First-principles data

crystal; symmetry; experimental value; theory; result
YbCd6; I23, no. 197; a = 15.638 Å (diffraction); RPBE; lattice constant a 16.113 Å
Rb2ZrF6; P-3m1, no. 164; a = 6.16, c = 4.82 Å (diffraction); HSE06; "lattice constant a 6.211 Å; lattice constant c 4.875 Å"
zircon-type HoVO4; -; a = 7.121, c = 6.293 Å; PBE+D3; "lattice constant a 7.111 Å; lattice constant c 6.265 Å"
pyrite-type MnSe2; -; a = 6.43 Å (cubic); r2SCAN+D4; lattice constant a 6.371 Å
tetragonal Ru2Ge3; -; a = 5.709 Å (tetragonal Ru2Si3 type, x-ray diffraction); LAK; "lattice constant a 5.806 Å; lattice constant c 9.355 Å"
CoBr2; P-3m1, no. 164; a = 3.728 Å (CdI2 type); PBE; "lattice constant a 3.764 Å; lattice constant c 6.989 Å"
InPS4; I-4, no. 82; a = 5.59 Å (tetragonal); vdW-DF3-opt2; "lattice constant a 5.622 Å; lattice constant c 9.089 Å"
La2Zr2O7; Fd-3m; a = 10.793 Å (298 K); vdW-DF3-opt2; lattice constant a 10.792 Å
ReB4; P63/mmc; a = 2.93, c = 10.815 Å (hexagonal, puckered boron layers linked by B2 dumbbells, 300 K, synchrotron powder XRD); r2SCAN; "lattice constant a 2.927 Å; lattice constant c 10.788 Å"
BN; F-43m; a = 3.61 Å (zincblende, 300 K); PBEsol; lattice constant a 3.606 Å
Yb; Fm-3m, no. 225; a = 5.46 Å (fcc, 298 K); PBE0; lattice constant a 5.510 Å
ZrIrSn; P-62c; a = 7.321, c = 7.322 Å (single crystal, single-crystal X-ray diffraction); revPBE+D3; "lattice constant a 7.310 Å; lattice constant c 7.240 Å"